Computed values

With r2SCAN, we obtain for MnGaAl₃ (R3̄m, no. 166) a largest local moment of 1.86 μ_B, a magnetization of 0.00 T, a magnitude of the spin polarization at the Fermi level of 0.00 % and an energy gain of the FM state over the most stable alternative spin configuration of -147 meV per magnetic atom.
Calculations on a (100)-oriented surface of TbFe₄Al₈ (I4/mmm, no. 139) with r2SCAN yield a surface energy per unit area of 1.64 J m-2.
Calculations on ZrVI6 (P-31m) with HSE06 yield a calculated energy band gap of 2.14 eV.
With r2SCAN, we obtain for a (021)-oriented surface of Ag₃Sb (Pmmn, no. 59) a surface energy per unit area of 0.61 J m-2.
With r2SCAN, we obtain for a (101̄)-oriented surface of Sr₂SiS₄ (P2₁/m, no. 11) a surface energy per unit area of 0.32 J m-2.
Experiment gives LiCaN (Pnma) a formation enthalpy of -217 kJ/mol (powder, high-temperature oxide melt drop solution calorimetry). With r2SCAN, we obtain for LiCaN (Pnma) a formation energy per atom of -0.78 eV/atom.
Calculations on Ag₃SbO₄ (P4₁22, no. 91) with r²SCAN+rVV10 yield a magnetic moment per atom of 0.00 μB per atom.
Calculations on NdVGe₃ (P6₃/mmc, no. 194) with r2SCAN yield a formation energy per atom of -0.57 eV/atom.